Simulation summary

Compound  Space group  System  Functional  Remark  Result  experimental value
Ge3Si3N8  Cc  +4.5% shear strain between [010] and [001]  DFT-PBEsol  -  strain energy 7.049 meV per atom; τ_shear 4.368 GPa  -
Ag2Te  I4/mmm  -  PBE+D3  -  average volume per atom 24.9 Å³ per atom  Ag2Te (P21/c): volume = 22.56 Å³/atom (297 K, diffraction)
TaC  F-43m  -  revPBE  -  average volume per atom 14.2 Å³ per atom  TaC (Fm-3m): volume = 11.04 Å³/atom (diffraction)
Li8PbO6  R-3  -  HSE06@PBE  -  computed bandgap 4.03 eV  -
Th3Ge2  P4/mbm  -  DFT-r2SCAN  -  average volume per atom 26.6 Å³ per atom  volume = 26.51 Å³/atom (diffraction)
Y3PbC  Pm-3m  -  SCAN  doubtful: it includes the strain energy of another functional's geometry  formation enthalpy -0.81 eV atom⁻¹  -
PtPdSi2  Pmn2_1  uniaxially strained by +0.8% along [100]  DFT-PBEsol  -  DOS within ~0.2 eV of E_F 0.228 states/eV per atom; strain energy 0.382 meV per atom; stress along the uniaxial loading direction (positive for tension) 0.924 GPa  -
ZrWGa6  C2/m  +1% equibiaxial strain in (010)  vdW-DF-cx  -  computed bandgap 0.00 eV  -
SrFe2PbO6  P4/mmm  -  MACE-MPA-0 (machine-learned potential)  -  average volume per atom 12.3 Å³ per atom  -
L12 FePt3  Pm-3m  -  DFT-r2SCAN  not the ground state  DOS within ~0.2 eV of E_F 0.751 states/eV per atom; mean magnitude of the group velocity on the Fermi surface 4.034 10⁵ m/s; spin polarization around the Fermi energy -21.24 %; maximum site-projected spin moment 3.576 μ_B  ordered moment = 3.3 μB (for Fe, neutron diffraction)
TiO2  P4_2/nmc  same cell size and shape as HfO2  DFT-HSE06  -  computed direct band gap 3.606 eV  unstrained TiO2 (anatase, I41/amd): smallest direct gap = 3.5 eV
Cu2InGaO4  P-3m1  -  PBEsol+U  -  computed direct band gap 1.435 eV  -
PbSnBr4  R-3m  -  r²SCAN+rVV10  -  m_h* (harmonic average over directions) 2.826 m_e  -
wurtzite BN  -  -  SCAN  -  computed bandgap 5.75 eV  BN (phase not stated): band gap = 6.4 eV (300 K, indirect)
Cr2Fe3O8  Cmce  -  PBE+U  -  a-axis lattice constant 6.091 angstrom; b-axis length 11.60 angstrom; unit-cell edge length c 8.411 angstrom  -
AlB2N2P  P3m1  -  MACE-MPA-0 (machine-learned potential)  -  formation enthalpy -0.62 eV atom⁻¹  -
cubic perovskite CaSnO3  Pm-3m  -  SevenNet-l3i5 (machine-learned potential)  -  average volume per atom 13.4 Å³ per atom  volume = 12.28 Å³/atom (diffraction)
Na2Hg  I4/mcm  -  DFT-PBE  -  wavenumber of the lowest-lying optical phonon at the Brillouin zone centre (negative if imaginary) 32.01 1/cm  -
In2Al3NP4  Cm  (010) plane strained biaxially by +2%, remaining dimensions unchanged  DFT-PBEsol  -  m_h* (harmonic average over directions) 0.415 m_e; strain energy 10.05 meV per atom; avg. in-plane stress (+ = tension) 3.976 GPa  -
ordered Cd0.5Hg0.5S  R3m  -1.2% equibiaxial strain in (0001)  HSE06@PBE  -  computed bandgap 1.03 eV  -
V2OTeI2  P4mm  at 4 GPa  MS2  -  DOS within ~0.2 eV of E_F 0.628 states/eV per atom  -
AuGaSi  F-43m  -  PET-OMat-S (machine-learned potential)  -  C11 66.25 GPa; C12 69.79 GPa; C44 -30.60 GPa  -
InGaPSb  P3m1  [1-100], [11-20] shear strain component = +1.5%  DFT-PBEsol  -  ⟨d_NN⟩ 2.545 angstrom; minimum distance from Ga to its nearest neighbors 2.494 angstrom; maximum distance from Ga to its first-shell neighbors 2.656 angstrom  -
Cd6ZnS7  Cm  [100], [010] shear strain component = +3.38%  DFT-PBEsol  -  ⟨d_NN⟩ 2.465 angstrom; minimum distance from Cd to its nearest neighbors 2.511 angstrom; maximum distance from Cd to its first-shell neighbors 2.534 angstrom  -
HfSnO4  P-4m2  -  MACE-MPA-0 (machine-learned potential)  -  average volume per atom 11.5 Å³ per atom  -
Y5Si3B  P63/mcm  -  DFT-PBE  -  average volume per atom 22.3 Å³ per atom  -
HfZrSe4  -  sheet  HSE06@PBE  -  computed direct band gap 1.237 eV  -
H4MgZnO4  C2/m  uniaxially strained by -0.75% along [010]  DFT (LDA)  -  average volume per atom 7.3 Å³ per atom  -
HfTiBN  R3m  -0.5% equibiaxial strain in (0001)  DFT-PBE  -  average volume per atom 11.6 Å³ per atom  -
Cu2InAlO4  Imm2  -  DFT-PBEsol  -  a-axis lattice constant 3.057 angstrom; b-axis length 22.75 angstrom; unit-cell edge length c 5.418 angstrom; volumetric mass density 5.867 g/cc; ⟨d_NN⟩ 1.884 angstrom; minimum distance from In to its nearest neighbors 2.141 angstrom  -
Ni3B  R-3c  same cell size and shape as Ni3C  PW91  -  computed bandgap 0.00 eV  unstrained Ni3B (Pnma): band gap = 0 eV (a metal, no gap)
HfZr2Se6  Immm  -  DFT (LDA)  -  average volume per atom 22.0 Å³ per atom  -